Simulation summary

rhombohedral ordered Sn0.125Ge0.875 (R3), +3.6% (0001) biaxial strain by SCAN → calculated band gap Eg 0.0 eV [experiment: Sn0.125Ge0.875 (alloy, Fd-3m): band gap 0.49 eV (film, 4 K, photoluminescence peak)]
orthorhombic Si4TaTi3 (Pmmm) by DFT (r2SCAN) → N(E) within ~0.2 eV of EF 0.546 states/eV per atom
hexagonal C4Mo2TaW (P-6m2), under uniaxial strain of +3% in the [1-100] direction, other dimensions fixed by DFT-PBEsol → average nearest-neighbor distance 2.108 Å, shortest Mo–neighbor distance in the first coordination shell 2.106 Å, maximum distance from Mo to its first-shell neighbors 2.166 Å
tetragonal HfO2PbS (P4/mmm) by DFT (r2SCAN) → average volume per atom 17 Å^3/atom